Simulation summary

compound; space group; system; functional; remark; result; experiment
tetragonal PdCaBa; No. 129; -; r²SCAN; -; formation enthalpy -0.45 eV/atom; -
zvyagintsevite (PbPd3); -; -; r2SCAN+rVV10; -; V/N 16.6 Å³ per atom; volume 16.16 Å³/atom (diffraction)
orthorhombic Al4La; No. 74; H in an interstitial position; r²SCAN; -; "binding energy of an extra hydrogen atom to the host lattice -0.03 eV; relaxation volume Ω_rel of an interstitial hydrogen atom 2.4 Å³; difference in total cell magnetic moment (with minus without one interstitial H atom) 0.00 Bohr magnetons"; -
compound SiH2Cl2 at 100 degrees C; -; -; our DFT code (PBE-D3); -; "energy of the transition state on the oxide 0.39 eV; surface reaction energy on oxide -0.26 eV; log10 of the oxide selectivity -6.06; log₁₀ of the saturation dose for coating the hole, in Pa·s 1.44"; -
tetragonal CuAgI2; No. 122; -; HSE; -; calculated min. direct gap 2.43 eV; -
trigonal Mo2AlTlO8; No. 164; -; r²SCAN; -; "mass per unit volume 4.63 g/cm3; cohesive energy of the solid 5.56 eV/atom"; -
hexagonal AlHgP3O9; No. 188; -; r²SCAN; -; clamped-ion permittivity ε_∞ computed with the r2SCAN functional 2.84; -
monoclinic BiBr3; No. 12; -; optB86b-vdW; -; V/N 35.4 Å³ per atom; volume 36.37 Å³/atom (diffraction)
rhombohedral PrKTe2; No. 166; Sb at the Te position; r2SCAN+rVV10, against HSE06's band edges; 4f levels left out; "depth of the defect's deepest level from the nearer band edge 0.71 eV; dopant acceptor ionisation energy (E_a − E_v) 0.71 eV"; -
hexagonal Nb3F7; No. 174; -; r²SCAN; -; formation enthalpy -2.66 eV/atom; -
monoclinic Hg2GeO4; No. 15; -; HSE; -; calculated band-gap energy 2.55 eV; -
orthorhombic BaB4O7; No. 18; ion: Cu, by: interstitial, directions: 1; r2SCAN (on a learned potential's structures, which DFT didn't relax again where its forces were small, with any size correction from that potential's own relaxations); -; Cu interstitial migration barrier 0.91 eV; -
monoclinic Mo2NaK3O8; No. 15; -; DD-r2SCANH with spin-orbit coupling; -; calculated band-gap energy 8.18 eV; -
rhombohedral AgNi8Ca3; No. 166; -; r²SCAN; the magnetic order is undecided; "largest site-resolved magnetic moment 0.53 Bohr magnetons; saturation magnetization 0.19 T; magnitude of the spin polarization at the Fermi level 47 %; min(E_non-FM) − E_FM 1 meV per magnetic atom"; -
(001)-oriented tetragonal AuIr3Ti2 surface; No. 129; -; r²SCAN; -; E_vac − E_F 5.22 eV; -
cubic InCuMg2; No. 225; -; r²SCAN; -; magnetic moment per atom 0.00 μ_B/atom; -
rhombohedral LaCsS2; No. 166; -; HSE; -; calculated min. direct gap 3.53 eV; -
(100)-oriented tetragonal Sn2Pt2Ac surface; No. 139; -; r²SCAN; -; E_vac − E_F 4.07 eV; -
monoclinic ZrScTe4; No. 10; -; r2SCAN+rVV10; -; magnetic moment per atom 0.00 μ_B/atom; -
Ba11Te9Cl4; R-3m; -; r2SCAN+rVV10; -; "mass per unit volume 4.78 g/cm3; ΔE vs. competing phases 8 meV/atom; cohesive energy of the solid 4.49 eV/atom"; -
rhombohedral Zn2Tl2O3; No. 155; -; HSE; -; calculated min. direct gap 2.47 eV; -
orthorhombic ZnIrZr; No. 62; -; GGA-PBEsol; -; V/N 16.7 Å³ per atom; -
(Na, Cd)-codoped CuI (10^15.1 and 10^15 cm⁻³, respectively) grown at 350 °C and an anion share of 0.75; -; -; VASP (PBEsol with hybrid band edges); -; "log₁₀ of the hole density in cm⁻³ 19.14; acceptor energy level 0.150 eV; log10 dopant solubility [cm^-3] 17.27; supersaturation Δμ -0.269 eV"; -
Si: the Si(001) surface with 4 O added, structure ec4474; -; -; our DFT code (PBEsol); -; energy relative to the starting structure -0.44 eV; -
10^19.1 cm⁻³ Be-doped GaP from growth at 720 °C and anion share 0.5; -; -; VASP (PBEsol with hybrid band edges); -; "log₁₀ of the hole density in cm⁻³ 18.75; acceptor energy level 0.0392 eV; supersaturation Δμ 0.0109 eV"; -
tetragonal Ta2BaO6; No. 123; -; r2SCAN+rVV10; -; formation enthalpy -3.27 eV/atom; -
rhombohedral ordered Na0.5Li0.5Cl; No. 166; -; a fit to the RPA's screening (on r2SCAN's bands); -; screening parameter μ 1.27 Å⁻¹; -
tetragonal IrLaAs; No. 109; -; r²SCAN; -; V/N 22.2 Å³ per atom; -
TlCu2Se2; I4/mmm; (001) surface; GGA-PBE; -; specific surface energy 0.12 J/m2; -
monoclinic Ba2RbCsF6; No. 11; -; r²SCAN; -; "mass per unit volume 4.69 g/cm3; ΔE vs. competing phases 62 meV/atom; cohesive energy of the solid 4.67 eV/atom"; -
(10-12)-oriented hexagonal PbCuY surface; No. 186; -; r²SCAN; on the Cu side of (10−12), nearest to Cu; CH4 dissociated-state energy with the fragments next to each other (r2SCAN meta-GGA) -1.06 eV; -
GaSb–AlSb alloy (40% AlSb) doped with Be to 10^19.65 cm⁻³ and grown at 700 °C at anion share 0.5; -; -; HSE (33% exact exchange) with PBEsol spin-orbit shift; -; acceptor energy level 0.0184 eV; -